First-principles data

vdW-DF2 run on In2Ga3P5 in Cm (remark: doubtful: the gap is so narrow that the bands may be inverted) finished: electron effective mass m* = 0.02 mₑ
DFT (r2SCAN) run on BaSrIrMg in R3m finished: D(E) averaged from about 0.2 eV below to about 0.2 eV above E_F = 0.750 states/eV per atom
SevenNet-l3i5 (machine-learned potential) run on Pt7Ta in C2/m finished: atomic volume = 15.9 Å3/atom
PBEsol+DMFT run on D019 GaFe3, uniaxial strain ∥ [0001]: +1% finished: maximum long-time d-shell magnetic moment in the paramagnetic phase = 1.498 Bohr magnetons, largest instantaneous d-shell moment m_inst = 2.199 Bohr magnetons, quasiparticle mass enhancement 1/Z = 3.856
PET-MAD-S 1.6 (machine-learned potential) run on Pd4Sr2As3Sb in P-4m2 finished: C44 = 32.34 GPa, Poisson's ratio (Hill) = 0.359, longitudinal wave velocity of the polycrystalline aggregate = 4.089 km/s, transverse wave speed c_T in a polycrystalline solid = 1.919 km/s, elastic Debye temperature θ_D = 234.2 K
HISS run on Na2Ge4O9 in Pca21 finished: electron effective mass m* = 0.40 mₑ
DFT (PBEsol) run on In3Au4Sb in P2/c (remark: doubtful: it relaxed to a cell whose proportions differ from the given one's by over 8%) finished: formation energy = -0.18 eV atom⁻¹
DFT (PBEsol) run on Hf2GeSiO8 in P-4m2, ε_biax = +1.5% in the (001) plane finished: reciprocal of the direction-averaged inverse hole effective mass = 2.884 mₑ, strain-induced change in total energy = 4.480 meV/atom, half-trace of the in-plane stress tensor (compression negative) = 4.258 GPa
hybrid DFT (HSE06) run on Cd2K2STeSe in Cm, ε_biax = +1.5% in the (001) plane finished: theoretical minimum direct band gap = 2.194 eV, strain-induced change in total energy = 1.123 meV/atom, half-trace of the in-plane stress tensor (compression negative) = 0.484 GPa
DFT (PBEsol) run on Sc2NaSbO6 in R3, lattice parameters set to NaSc2BiO6 values finished: C33 = 175.3 GPa, C44 = 50.56 GPa, Poisson's ratio (Hill) = 0.267, longitudinal wave velocity of the polycrystalline aggregate = 6.491 km/s, transverse wave speed c_T in a polycrystalline solid = 3.661 km/s, elastic Debye temperature θ_D = 519.1 K
DFT (r2SCAN) run on Ga2SbB2As5 in Imm2 finished: formation energy = -0.02 eV atom⁻¹
hybrid DFT (HSE06) run on AgCdGaTe3 in Cm, Cm order with 57% unlike pairs finished: formation energy = -0.44 eV atom⁻¹
DFT (r2SCAN) run on BaSn in R-3m finished: formation energy = -0.39 eV atom⁻¹
DFT-LDA run on CuAlS2 in R-3m, lattice parameters set to ScCuS2 values finished: theoretical E_gap = 1.45 eV [experiment: unstrained CuAlS2 (chalcopyrite, I-42d): band gap 3.5 eV (direct)]
DFT (r2SCAN) run on V2Ti2C3 in C2/m, -2.25% equibiaxial strain in (001), other strain components zero finished: D(E) averaged from about 0.2 eV below to about 0.2 eV above E_F = 0.377 states/eV per atom, half-trace of the in-plane stress tensor (compression negative) = -13.41 GPa
DFT (PBEsol) run on CdCu2GeSe2Te2 in C2, -2.4% equibiaxial strain in (010), other strain components zero finished: theoretical E_gap = 0.00 eV
hybrid DFT (HSE06) run on LaLi2KI6 in R3 finished: theoretical minimum direct band gap = 4.498 eV
hybrid DFT (HSE06) run on Pt10Mn2AsP in I4/mmm, alternating spin-up and spin-down (101) planes finished: atomic volume = 15.5 Å3/atom
DFT-LDA run on Ni3GeSi2 in Pmm2 finished: D(E) averaged from about 0.4 eV below to about 0.4 eV above E_F = 0.302 states/eV per atom
DFT (PBEsol) run on Ta2MgBa3S9 in P-3m1 finished: atomic volume = 23.0 Å3/atom
hybrid DFT (HSE06) run on rhombohedral bismuth ferrite in R3c, shear strain of +1.8% between the [0001] and [11-20] directions finished: nearest-neighbor distance averaged over all atoms = 1.998 Å, shortest center-to-vertex distance in the Bi coordination polyhedron = 2.218 Å, maximum distance from Bi to its first-shell neighbors = 2.598 Å
PBEsol+SOC run on BiAu in Cmmm, lattice parameters set to AuIn values finished: D(E) averaged from about 0.2 eV below to about 0.2 eV above E_F = 0.346 states/eV per atom, Fermi velocity averaged over the Fermi surface = 11.32 10⁵ m/s
DFT (r2SCAN) run on LuFeSi in P-62m (remark: doubtful) finished: atomic volume = 17.1 Å3/atom
DFT (PBEsol) run on copper iron sulfide in I-4 finished: cell parameter a = 5.154 Å, lattice parameter c = 10.19 Å, density = 4.505 g/cm³, nearest-neighbor distance averaged over all atoms = 2.207 Å, shortest center-to-vertex distance in the S coordination polyhedron = 2.190 Å, maximum distance from S to its first-shell neighbors = 2.256 Å [experiment: CuFeS2 (tetragonal, I-42d): density 4.2 g/cm³ (298 K)]
DFT (PBEsol) run on Hf2CS MAX phase, ε_biax = -3% in the (0001) plane finished: atomic volume = 13.9 Å3/atom
vdW-DF-C09 run on TiPbBa2O6 in Fm-3m finished: theoretical E_gap = 1.19 eV
mBJ run on K2NiF4-type strontium orthotitanate, +1.5% equibiaxial strain in (001), other strain components zero finished: theoretical minimum direct band gap = 3.118 eV
hybrid DFT (HSE06) run on β-cesium tin bromide, lattice parameters set to CsPbBr3 values finished: theoretical E_gap = 1.39 eV
r²SCAN+rVV10 run on 6R-TaSe2 in R3m finished: atomic volume = 22.0 Å3/atom [experiment: TaSe2 (P63/mmc): volume 21.75 Å³/atom (diffraction)]
r²SCAN+D3(BJ) run on CBrN in R3m (remark: doubtful) finished: electron effective mass m* = 1.18 mₑ
MS-PBEl run on Co2Nb2SiGe in P-4m2 (remark: doubtful) finished: reciprocal of the direction-averaged inverse hole effective mass = 0.581 mₑ
MACE-MPA-0 (machine-learned potential) run on CoVSrP2 in I-4m2 finished: C44 = 24.27 GPa, Poisson's ratio (Hill) = 0.304, longitudinal wave velocity of the polycrystalline aggregate = 4.826 km/s, transverse wave speed c_T in a polycrystalline solid = 2.561 km/s, elastic Debye temperature θ_D = 325.3 K